First-principles data

* Al₂In₄N₅P in Cm, #8, biaxial ε∥ = +2.4%, (001) plane: r²SCAN+rVV10 DOS near EF (about ±0.4 eV) 0.050 states/eV per atom
* Cd2SSe in P3m1: PBEsol0 computed smallest valence-to-conduction band gap at the same k-point 2.099 eV
* Al₆As₂PSb₃ in P31m, #157: SevenNet-l3i5 (machine-learned potential) (remark: without LO-TO splitting) highest phonon wavenumber at q = 0 (without LO–TO splitting) 364 cm^-1
* MgSe₄Zn₃ in Pm3̄m, #221: PBE compression modulus 67 GPa
* MgS₈Y₄Zn in F4̄3m, #216: PBEsol computed smallest valence-to-conduction band gap at the same k-point 1.040 eV
* CrHfN₃Ti in I4mm, #107, shear strain of +4.5% between the [110] and [001] directions: PBEsol mean NN distance 2.038 angstrom, shortest bond length from N to its first coordination sphere 1.958 angstrom, largest N–ligand distance in the first coordination shell 2.294 angstrom
* Se in Pm-3m, +2.4% biaxial strain in the (001) plane: PBE volume per atom 23.4 Å^3/atom; vs observed: unstrained Se (P21/c): volume = 30.28 Å³/atom (diffraction)
* SSc₄Se₃ in Pm3̄m, #221: PBE (remark: without LO-TO splitting) highest phonon wavenumber at q = 0 (without LO–TO splitting) 247 cm^-1
* As₂In₅P₃ in R3m, #160, biaxial ε∥ = -2.4%, (0001) plane: PBEsol volume per atom 25.6 Å^3/atom
* O₅SnW in Pm, #6, shear strain of +3% between the [001] and [010] directions: HSE06@PBE (remark: doubtful: the cells may differ in a second way, such as a distortion that only some of them made, so their differences needn't come from the stated change) computed energy band gap 2.43 eV
* C₂NbSi₂Sn in Imm2, #44, under 3 GPa: PET-OMat-S (machine-learned potential) volume per atom 14.7 Å^3/atom
* GeN₄Si₂ in P2₁/m, #11, +2% uniaxial deformation along [010], cell otherwise fixed: PET-OMAD-S+D3(BJ) (machine-learned potential) (remark: without LO-TO splitting) highest phonon wavenumber at q = 0 (without LO–TO splitting) 991 cm^-1
* Cs2SeBr6 in Fm-3m: GW (G₀W₀@PBE) computed smallest valence-to-conduction band gap at the same k-point 3.419 eV
* Sc2AsPO8 in I-4m2, +1.5% biaxial strain in the (001) plane, other dimensions held: mBJ hole conductivity effective mass (directional harmonic mean) 4.211 m0
* HgZnO2 in R3m: LDA (remark: doubtful: it includes the strain energy of another functional's geometry) formation enthalpy -0.97 eV per atom
* InO₆Pb₂V in Pmm2, #25: r2SCAN (remark: doubtful: it includes the strain energy of another functional's geometry) formation enthalpy -1.89 eV per atom